First-principles data

With PBEsol+D3(BJ), we obtain for monoclinic SnBr2I2 (C2/c, #15) (at 3 GPa) a volume per atom of 31 Å³ per atom.

With AM05, we obtain for Cu2ZnBr4 (P-42m) a volume per atom of 26 Å³ per atom.

Calculations on orthorhombic CdGePAs (I212121, #24) with PBEsol+D3(BJ) yield a volume per atom of 23 Å³ per atom.

With HSE06 hybrid DFT, we obtain for tetragonal Pb4ZnS3Se2 (I4mm, #107) a volume per atom of 26 Å³ per atom.

Calculations on cubic YbNi4Zn (F-43m, #216) with BEEF-vdW yield a volume per atom of 14 Å³ per atom.

Calculations on monoclinic ordered Al0.5Ga0.5P0.375As0.5Sb0.125 (Pm, #6) with PET-OMat-S+D3(BJ) (machine-learned potential) yield a volume per atom of 23 Å³ per atom.

Calculations on In3GaTe2Se2 (R3m) with r²SCAN+rVV10 yield a volume per atom of 31 Å³ per atom.

With r²SCAN+D3(BJ), we obtain for monoclinic ordered YOI0.75Br0.25 (Cm, #8) a volume per atom of 25 Å³ per atom.

As measured, unstrained Mo (Im-3m) has a volume of 15.57 Å³/atom (diffraction). With DFT-LDA, we obtain for Mo (molybdenum) ((110) plane strained biaxially by -0.8%) a volume per atom of 15 Å³ per atom.

Calculations on BeCa2O3 (Imm2) with r²SCAN+D3(BJ)-ATM yield a volume per atom of 11 Å³ per atom.

Calculations on trigonal TiNb5C3 (P31m, #157) with SevenNet-0 (machine-learned potential) yield a volume per atom of 14 Å³ per atom.

Calculations on BaGeO3 (P212121) with rigid-ion Morse (force field) yield a volume per atom of 18 Å³ per atom.

With revTPSS, we obtain for Mg4HfGeO8 (F-43m) a volume per atom of 11 Å³ per atom.

Calculations on hexagonal YNi3Cu2 (P6/mmm, #191) ((0001) plane strained biaxially by -0.75%) with r2SCAN meta-GGA yield a volume per atom of 14 Å³ per atom.

Calculations on tetragonal Ni2AuCd (P4/mmm, #123) with rSCAN yield a volume per atom of 14 Å³ per atom.

With DFT (PBEsol), we obtain for InAl2GaAsBi3 (Pm) a volume per atom of 31 Å³ per atom.